1. Ag6ZnSi [Pmm2]: PET-OMat-S (machine-learned potential) shear modulus (Hill average) 21.73 GPa, Young's modulus (Hill average) 60.15 GPa
2. ZnSiN2 [R3m]: MACE-MPA-0+D3(BJ) (machine-learned potential) shear modulus (Hill average) 89.32 GPa, Young's modulus (Hill average) 229.6 GPa, elastic constant C11 314.5 GPa, elastic constant C12 113.7 GPa, elastic constant C13 87.64 GPa, elastic constant C33 401.0 GPa
3. Pd$_2$MgNiO$_4$ [C2/m]: PET-OMat-S (machine-learned potential) shear modulus (Hill average) 65.43 GPa, Young's modulus (Hill average) 167.3 GPa
4. InGa$_5$Sb$_6$ [R3]: SevenNet-0 (machine-learned potential) shear modulus (Hill average) 14.60 GPa, Young's modulus (Hill average) 38.93 GPa, elastic constant C11 58.98 GPa, elastic constant C12 30.74 GPa, elastic constant C13 27.17 GPa, elastic constant C33 62.94 GPa
5. ordered In$_{0.5}$Ga$_{0.5}$Se [R3m]: DFT-LDA shear modulus (Hill average) 18.02 GPa, Young's modulus (Hill average) 45.17 GPa, elastic constant C11 84.78 GPa, elastic constant C12 25.04 GPa, elastic constant C13 13.39 GPa
6. rock salt GeSe: PET-MAD-S 1.6 (machine-learned potential) shear modulus (Hill average) 37.16 GPa, Young's modulus (Hill average) 91.88 GPa, elastic constant C11 154.5 GPa, elastic constant C12 9.88 GPa, elastic constant C44 22.98 GPa, Poisson's ratio (Hill average) 0.236
7. TeMoO$_6$ [P4mm]: GGA-PBE shear modulus (Hill average) 102.5 GPa, Young's modulus (Hill average) 253.0 GPa, elastic constant C11 320.2 GPa, elastic constant C12 178.9 GPa, elastic constant C13 34.35 GPa
8. CsTlPtCl$_3$Br$_3$ [R3m]: r²SCAN shear modulus (Hill average) 6.91 GPa, Young's modulus (Hill average) 17.58 GPa, elastic constant C11 23.06 GPa, elastic constant C12 8.04 GPa, elastic constant C13 6.52 GPa
9. Hg2Zn3S2Se3 [R3m]: PET-OMat-S (machine-learned potential) shear modulus (Hill average) 21.63 GPa, Young's modulus (Hill average) 57.05 GPa, Poisson's ratio (Hill average) 0.319, longitudinal speed of sound in a polycrystal 3.686 km/s, transverse speed of sound in a polycrystal 1.900 km/s, elastic Debye temperature 216.9 K
10. Mg3SSeTe [P3m1]: SevenNet-0 (machine-learned potential) shear modulus (Hill average) 18.09 GPa, Young's modulus (Hill average) 47.70 GPa, elastic constant C11 73.93 GPa, elastic constant C12 32.41 GPa, elastic constant C13 26.50 GPa, elastic constant C33 75.78 GPa
11. CdZnTe2 [R3m]: bond-order (force field) shear modulus (Hill average) 18.94 GPa, Young's modulus (Hill average) 49.86 GPa, energy relative to the P3m1 structure -0.49 meV/atom, Poisson's ratio (Hill average) 0.316, longitudinal speed of sound in a polycrystal 3.468 km/s, transverse speed of sound in a polycrystal 1.797 km/s
12. FeCoNi$_2$ [Pmm2]: PET-OMat-S (machine-learned potential) shear modulus (Hill average) 91.80 GPa, Young's modulus (Hill average) 233.4 GPa
13. TaMoCo$_2$ [Cmmm]: PET-OMat-S (machine-learned potential) shear modulus (Hill average) 74.57 GPa, Young's modulus (Hill average) 201.7 GPa, Poisson's ratio (Hill average) 0.352, longitudinal speed of sound in a polycrystal 5.189 km/s, transverse speed of sound in a polycrystal 2.480 km/s, elastic Debye temperature 348.6 K
14. Au$_2$O$_3$ [Fdd2]: PET-OMAD-S (machine-learned potential) shear modulus (Hill average) 41.05 GPa, Young's modulus (Hill average) 107.6 GPa
15. SnSiO4 [F-43m]: GGA-PBEsol shear modulus (Hill average) 22.20 GPa, Young's modulus (Hill average) 62.39 GPa, elastic constant C11 124.3 GPa, elastic constant C12 101.9 GPa, elastic constant C44 34.99 GPa
16. ordered W$_{0.5}$Mo$_{0.5}$N [P-3m1]: PET-OMat-S (machine-learned potential) shear modulus (Hill average) 204.7 GPa, Young's modulus (Hill average) 517.6 GPa, highest zone-centre vibration of the computed cell 627.4 cm⁻¹, energy relative to the P3m1 order with 12% unlike pairs 1.133 meV/atom
17. MnFeCo3Pd3 [Pmmm]: PET-OMat-S (machine-learned potential) shear modulus (Hill average) 63.58 GPa, Young's modulus (Hill average) 158.9 GPa
18. face-centered cubic Pd: EAM (force field) shear modulus (Hill average) 49.35 GPa, Young's modulus (Hill average) 136.5 GPa, elastic constant C11 232.7 GPa, elastic constant C12 175.7 GPa, elastic constant C44 71.24 GPa; vs measured: shear modulus = 48 GPa (fcc, 293 K), Young's modulus = 117 GPa (cold worked), C11 = 227 GPa (single crystal), C12 = 176 GPa (single crystal, 300 K), C44 = 70.77 GPa (single crystal, 220 K)
19. Y2AlN3 [P63mc]: SevenNet-0 (machine-learned potential) shear modulus (Hill average) 34.74 GPa, Young's modulus (Hill average) 95.46 GPa, elastic constant C11 174.7 GPa, elastic constant C12 105.8 GPa, elastic constant C13 106.4 GPa, elastic constant C33 152.2 GPa
20. pyrite-type TiO2 [Pa-3]: vdW-DF-C09 shear modulus (Hill average) 110.5 GPa, Young's modulus (Hill average) 291.6 GPa, elastic constant C11 439.4 GPa, elastic constant C12 183.7 GPa, elastic constant C44 100.3 GPa; vs measured: TiO2 (rutile, P42/mnm): shear modulus = 112.44 GPa (single crystal, 298 K, Hill average from single-crystal constants, ultrasonic pulse), Young's modulus = 283 GPa (ceramic)
21. ordered Cd$_{0.5}$Hg$_{0.5}$Cl$_2$ [C2/m]: BLYP+D3 shear modulus (Hill average) 14.79 GPa, Young's modulus (Hill average) 39.33 GPa
22. Nb$_4$C$_3$N [Pm-3m]: GGA-PBEsol shear modulus (Hill average) 208.6 GPa, Young's modulus (Hill average) 515.5 GPa, elastic constant C11 726.1 GPa, elastic constant C12 124.8 GPa, elastic constant C44 162.7 GPa
23. YAlO$_3$ [R32]: MACE-MPA-0+D3(BJ) (machine-learned potential) shear modulus (Hill average) 78.50 GPa, Young's modulus (Hill average) 205.8 GPa, elastic constant C11 317.7 GPa, elastic constant C12 145.2 GPa, elastic constant C13 122.2 GPa, elastic constant C33 238.1 GPa
24. ZrGeO$_4$ [P4/nbm]: SevenNet-0 (machine-learned potential) shear modulus (Hill average) 70.34 GPa, Young's modulus (Hill average) 191.0 GPa, Poisson's ratio (Hill average) 0.357, longitudinal speed of sound in a polycrystal 7.348 km/s, transverse speed of sound in a polycrystal 3.460 km/s, elastic Debye temperature 525.6 K